First-principles data

Compound & Symmetry & System & Method & Remark & Atomic volume [Å3/atom] & lab value \\
\hline
HgPb3STe3 & R3m & - & LDA & - & 38.1 & - \\
Al2Ga2AsN3 & P3m1 & - & PBEsol & - & 13.8 & - \\
beta-tungsten & - & +2.4% (110) biaxial strain & EAM (force field) & - & 15.7 & unstrained W (Pm-3n): volume 16.42 Å³/atom (diffraction) \\
TiV3C2Ge2 & P3m1 & - & vdW-DF2 & - & 13.1 & - \\
AlFeCr2 & Pmmm & +1.2% (001) biaxial strain & r2SCAN & - & 12.7 & - \\
AlZnTi6 & Pm-3 & - & PBEsol & - & 15.8 & - \\
nickel diselenide & P-3m1 & -2.4% (0001) biaxial strain & vdW-DF-cx & - & 17.9 & unstrained NiSe2 (Pa-3): volume 17.65 Å³/atom (diffraction) \\
In3Fe2 & P-3m1 & - & HSEsol & - & 19.0 & - \\
MgCu2O4 & I4_1/amd & - & r2SCAN & - & 11.2 & - \\
Al5InAsSb5 & P3m1 & -1.5% (11-20) biaxial strain & TM & - & 28.3 & - \\
V3Mo5 & P4/mmm & at 12 GPa & r2SCAN+rVV10 & - & 13.9 & - \\
Al4In3P4As3 & R3m & - & MS1 & - & 23.9 & - \\
Al4Ti & R-3m & - & PBEsol & - & 16.3 & - \\
ScGdO2 & R-3m & under 12 GPa pressure & PBEsol+U & - & 15.7 & - \\
ordered RbLiCdSe1.5S0.5 & C2 & - & PBEsol & - & 25.5 & - \\
alpha-gallium nitride & - & +1% (11-20) biaxial strain & GFN1-xTB (tight binding) & - & 13.1 & unstrained GaN (P63mc): volume 11.52 Å³/atom (diffraction) \\
ruthenium diboride & Pmmn & - & vdW-DF-cx & - & 8.9 & volume 8.97 Å³/atom (diffraction) \\
CaNaAsO4 & I-4 & - & SevenNet-0 (machine-learned potential) & - & 18.4 & CaNaAsO4 (Pnma): volume 14.32 Å³/atom (173 K, diffraction) \\
AlInZrY & P4mm & - & PBEsol & - & 22.1 & - \\
KHI2 & I4/mcm & - & HSE06 & - & 36.1 & - \\
InZn5Ge & P4/mmm & - & PBEsol & - & 17.3 & - \\
epsilon-indium monoselenide & - & uniaxial strain ε = +0.8% along [0001] & r2SCAN+D3(BJ) & - & 29.7 & - \\
TlSiS3 & P-31m & +1.5% (0001) biaxial strain & rVV10 & - & 24.0 & - \\
Co4AgNb & F-43m & - & r2SCAN & doubtful & 12.9 & - \\
ordered Sr3Sn0.5Ge0.5O & Fm-3m & - & MACE-MPA-0+D3(BJ) (machine-learned potential) & - & 25.7 & - \\
SrH2Se2 & C2/m & - & HSE06+D3(BJ) & - & 23.2 & - \\
Sc2NiAl & Pmm2 & - & PET-OMat-S (machine-learned potential) & - & 17.8 & - \\
Al2In3N4As & R3m & -3% (10-10) biaxial strain & r2SCAN & - & 15.2 & - \\
ordered Mg1.75Zn0.25Si & P-43m & - & HSE06 & - & 20.7 & - \\
Al2NiTi & Cmcm & - & PBEsol & - & 14.2 & - \\
GaIn2Te3 & P-3m1 & +1% (0001) biaxial strain & vdW-DF2 & - & 34.7 & - \\
InSbS3 & Cmc2_1 & - & HSE06+D3(BJ) & - & 22.5 & - \\